Simulation summary

| Crystal | Space group | Case | measured | Functional | Theoretical band gap [eV] |
|---|---|---|---|---|---|
| In₄Se₈Sn | R3m | - | - | HSE06 | 0.41 |
| ordered PbS₀.₅Se₀.₅ | P4/mmm | - | PbS0.5Se0.5 (alloy, Fm-3m): band gap = 0.33 eV (300 K) | r2SCAN | 0.56 |
| L10 FeNi | P4/mmm | applied [001]–[110] shear of +4.5% | - | LDA | 0.00 |
| zinc tantalate | C2 | - | ZnTa2O6 (Pbcn): band gap = 4.36 eV | MN12-SX | 5.69 |